First-principles data

Ba2AlTaO6 in P4/mmm by PET-OMat-S (machine-learned potential) -> shear modulus (Hill average) 100.7 GPa, Young's modulus (Hill average) 247.7 GPa, elastic constant C11 297.0 GPa, elastic constant C12 94.99 GPa, elastic constant C13 104.5 GPa, elastic constant C33 196.8 GPa
Fe3Co2Ni in Cmmm by PET-OMat-S (machine-learned potential) -> shear modulus (Hill average) 56.49 GPa, Young's modulus (Hill average) 152.7 GPa
Si-III by PET-OMat-S (machine-learned potential) -> shear modulus (Hill average) 50.93 GPa, Young's modulus (Hill average) 126.7 GPa, energy relative to the C2/m structure 84.37 meV/atom, Poisson's ratio (Hill average) 0.244, Vickers hardness (empirical estimate) 7.691 GPa, longitudinal speed of sound in a polycrystal 7.706 km/s; vs observed: Si (Fd-3m): shear modulus 64.1 GPa, Young's modulus 160 GPa (roughly), Poisson's ratio 0.22 (polycrystal, polysilicon), Vickers hardness 12 GPa, longitudinal speed of sound 9.04 km/s
antifluorite Mg2Pb, fixed Mg2Sn cell by PBE -> shear modulus (Hill average) 21.68 GPa, Young's modulus (Hill average) 55.66 GPa, elastic constant C11 66.68 GPa, elastic constant C12 30.94 GPa, elastic constant C44 24.68 GPa, Poisson's ratio (Hill average) 0.283; vs observed: unstrained Mg2Pb (Fm-3m): shear modulus 28.4 GPa (Voigt average from measured stiffnesses), Young's modulus 68.2 GPa, C11 71.7 GPa, C12 22.1 GPa, C44 30.9 GPa, Poisson's ratio 0.21
ordered Sn0.2Ge0.6Si0.2 in R3m by PET-MAD-S 1.6 (machine-learned potential) -> shear modulus (Hill average) 34.21 GPa, Young's modulus (Hill average) 86.49 GPa, elastic constant C11 109.9 GPa, elastic constant C12 38.90 GPa, elastic constant C13 32.04 GPa, elastic constant C33 124.5 GPa
Hg3S2Se in I-4m2, fixed Cd3S2Se cell by PET-OMat-S (machine-learned potential) -> shear modulus (Hill average) 15.09 GPa, Young's modulus (Hill average) 41.37 GPa, elastic constant C11 80.51 GPa, elastic constant C12 31.30 GPa, elastic constant C13 48.41 GPa, elastic constant C33 64.31 GPa
InN in F-43m by GFN1-xTB (tight binding) -> shear modulus (Hill average) 30.82 GPa, Young's modulus (Hill average) 81.62 GPa, elastic constant C11 110.4 GPa, elastic constant C12 60.97 GPa, elastic constant C44 35.71 GPa, Poisson's ratio (Hill average) 0.324
tetragonal rutile SnO2 by LDA -> shear modulus (Hill average) 47.19 GPa, Young's modulus (Hill average) 130.9 GPa, elastic constant C11 194.8 GPa, elastic constant C12 194.4 GPa, elastic constant C13 151.5 GPa; vs observed: shear modulus 101.8 GPa (single crystal, average of measured elastic constants), Young's modulus 230 GPa (typical, dense ceramic), C11 261.7 GPa (cassiterite (rutile structure), 298 K), C12 177.2 GPa (single crystal), C13 155.5 GPa (single crystal)
Mg2GeSiN4 in Pc by PET-OMat-S (machine-learned potential) -> shear modulus (Hill average) 94.71 GPa, Young's modulus (Hill average) 236.4 GPa, highest zone-centre vibration of the computed cell 852.4 cm⁻¹
Bi2YLuO6 in P3m1 by SevenNet-l3i5 (machine-learned potential) -> shear modulus (Hill average) 33.09 GPa, Young's modulus (Hill average) 91.19 GPa, elastic constant C11 186.8 GPa, elastic constant C12 122.4 GPa, elastic constant C13 89.30 GPa, elastic constant C33 159.1 GPa
stishovite (SiO2) in P42/mnm by MACE-MPA-0 (machine-learned potential) -> shear modulus (Hill average) 202.3 GPa, Young's modulus (Hill average) 489.4 GPa, elastic constant C11 410.2 GPa, elastic constant C12 165.8 GPa, elastic constant C13 193.1 GPa, elastic constant C33 682.5 GPa; vs observed: shear modulus 220 GPa (stishovite (rutile structure), 298 K, isotropic average), Young's modulus 536.16 GPa (stishovite, 298 K, isotropic aggregate average from single-crystal elastic constants), C11 466 GPa (stishovite, Brillouin scattering), C12 211 GPa (stishovite (rutile structure), 298 K), C13 204 GPa (stishovite, Brillouin scattering), C33 776 GPa (stishovite (rutile structure), 298 K)
PbFe2TiO6 in R3 by PET-OMat-S (machine-learned potential) -> shear modulus (Hill average) 53.41 GPa, Young's modulus (Hill average) 142.7 GPa, elastic constant C11 252.6 GPa, elastic constant C12 123.7 GPa, elastic constant C13 87.80 GPa, elastic constant C33 211.0 GPa
Mg6AuSb in Amm2 by PET-OMat-S (machine-learned potential) -> shear modulus (Hill average) 14.81 GPa, Young's modulus (Hill average) 39.66 GPa, Poisson's ratio (Hill average) 0.339, longitudinal speed of sound in a polycrystal 3.738 km/s, transverse speed of sound in a polycrystal 1.844 km/s, elastic Debye temperature 219.5 K
Sc3Y2AlN6 in C2/m by PET-MAD-S 1.6 (machine-learned potential) -> shear modulus (Hill average) 132.2 GPa, Young's modulus (Hill average) 318.1 GPa
BaSr2Zr3O9 in P4/mmm by rigid-ion Morse (force field) -> shear modulus (Hill average) 101.4 GPa, Young's modulus (Hill average) 256.4 GPa, elastic constant C11 391.5 GPa, elastic constant C12 76.46 GPa, elastic constant C13 75.49 GPa, elastic constant C33 392.0 GPa
InAl2Sb3 in Imm2 by PBE -> shear modulus (Hill average) 25.56 GPa, Young's modulus (Hill average) 64.45 GPa
Na3Sb in P63/mmc, on the lattice of Na3As by LDA -> shear modulus (Hill average) 20.39 GPa, Young's modulus (Hill average) 52.83 GPa, elastic constant C11 84.81 GPa, elastic constant C12 35.41 GPa, elastic constant C13 15.07 GPa
TaSbO5 in Pm by MACE-MPA-0 (machine-learned potential) (remark: doubtful) -> shear modulus (Hill average) 78.61 GPa, Young's modulus (Hill average) 206.2 GPa, Poisson's ratio (Hill average) 0.312, longitudinal speed of sound in a polycrystal 6.714 km/s, transverse speed of sound in a polycrystal 3.511 km/s, elastic Debye temperature 482.5 K
IrCoNiSi6 in P3m1 by SevenNet-0 (machine-learned potential) -> shear modulus (Hill average) 10.70 GPa, Young's modulus (Hill average) 31.45 GPa, elastic constant C11 180.5 GPa, elastic constant C12 165.7 GPa, elastic constant C13 160.7 GPa, elastic constant C33 223.2 GPa
ordered NiGe0.25Si0.75 in Cmc2_1 by PET-OMat-S (machine-learned potential) (remark: doubtful: it relaxed to a cell whose proportions differ from the given one's by over 8%) -> shear modulus (Hill average) 61.03 GPa, Young's modulus (Hill average) 161.9 GPa, Poisson's ratio (Hill average) 0.326, longitudinal speed of sound in a polycrystal 6.029 km/s, transverse speed of sound in a polycrystal 3.062 km/s, elastic Debye temperature 440.4 K
CdHgBr2I2 in P-4m2 by PET-OMAD-S+D3(BJ) (machine-learned potential) -> shear modulus (Hill average) 6.18 GPa, Young's modulus (Hill average) 16.81 GPa, elastic constant C11 36.82 GPa, elastic constant C12 10.88 GPa, elastic constant C13 17.52 GPa, elastic constant C33 20.41 GPa
Fe3AuNi8 in Pmmm by SevenNet-l3i5 (machine-learned potential) -> shear modulus (Hill average) 66.70 GPa, Young's modulus (Hill average) 179.2 GPa, Poisson's ratio (Hill average) 0.344, longitudinal speed of sound in a polycrystal 5.328 km/s, transverse speed of sound in a polycrystal 2.601 km/s, elastic Debye temperature 383.1 K
MoRu2Co in P4/mmm by MACE-MPA-0 (machine-learned potential) -> shear modulus (Hill average) 135.7 GPa, Young's modulus (Hill average) 350.8 GPa, elastic constant C11 422.6 GPa, elastic constant C12 198.1 GPa, elastic constant C13 229.4 GPa, elastic constant C33 384.5 GPa
Li8TaO6 in R-3 by PET-OMat-S (machine-learned potential) -> shear modulus (Hill average) 52.97 GPa, Young's modulus (Hill average) 135.3 GPa, elastic constant C11 175.7 GPa, elastic constant C12 76.44 GPa, elastic constant C13 62.19 GPa, elastic constant C33 161.7 GPa